Computed values

[PBE] hafnium molybdenum nitride HfMoN2 (space group P-6m2, no. 187), uniaxial ε_[1-100] = -3%, ε⊥ = 0: density of states within about 0.2 eV of the Fermi energy = 0.257 states/eV per atom, mean Fermi speed = 2.815 10⁵ m/s, energy relative to the unstrained structure = 16.73 meV/atom, σ (uniaxial, tension positive) = -16.61 GPa
[r2SCAN] zinc platinum oxide ZnPtO3 (space group Cmcm, no. 63): ΔHf = -0.94 eV atom⁻¹
[PET-OMat-S (machine-learned potential)] intermetallic Cd3In (space group Pm-3m, no. 221): atomic volume = 24.2 Å^3/atom
[PBE0@PBE] cesium lutetium fluoride CsLuF4 (space group R-3m, no. 166), using the RbLuF4 cell parameters: computed VBM–CBM gap = 10.20 eV
[RPBE] barium titanium oxide BaTi3O6 (space group P4/mmm, no. 123): computed VBM–CBM gap = 0.00 eV
[GLLB-SC] GaPO4 (space group I-4): computed VBM–CBM gap = 8.15 eV [experiment: GaPO4 (P3121): band gap = 7.1 eV]
[r2SCAN+rVV10] manganese zinc telluride Mn3ZnTe4 (space group P-43m, no. 215): net spin moment = 1.88 μB/atom
[PBE] strontium calcium fluoride SrCaF4 (space group R-3m, no. 166): computed minimum direct energy gap = 6.917 eV
[AM05] In2AsSb (space group P3m1, no. 156) (remark: without LO-TO splitting): maximum zone-center phonon frequency (no LO-TO splitting) = 200 cm-1
[PBE] chromium molybdenum nitride CrMoN2 (space group P-3m1, no. 164) (remark: doubtful): density of states within about 0.2 eV of the Fermi energy = 0.683 states/eV per atom, mean Fermi speed = 4.314 10⁵ m/s
[PBE0] SnSSe (space group Cc): computed VBM–CBM gap = 3.20 eV [experiment: SnSSe (alloy, P-3m1): band gap = 1.59 eV (nanostructure, diffuse reflectance)]
[r2SCAN] manganese boride MnB2 (space group P6/mmm, no. 191), pressure: 20 GPa: computed VBM–CBM gap = 0.00 eV [experiment: MnB2 (P6/mmm) at ambient pressure: band gap = 0 eV (a metal, no gap)]
[PET-OMat-S (machine-learned potential)] TiHf2CN2 (space group P-3m1, no. 164): atomic volume = 11.3 Å^3/atom
[AM05] GaAl6As5Sb2 (space group R3m, no. 160) (remark: doubtful: the gap is so narrow that the bands may be crossed or inverted): computed minimum direct energy gap = 0.127 eV
[r2SCAN] Ga5BP6 (space group Cm, no. 8): computed VBM–CBM gap = 1.46 eV
[SCAN] scandium aluminum nitride Sc4Al3N7 (space group R-3m, no. 166), R-3m site ordering, fraction of unlike pairs = 14% (remark: doubtful: it includes the strain energy of another functional's geometry): energy relative to the R-3m ordering with 29% unlike pairs = 4.535 meV/atom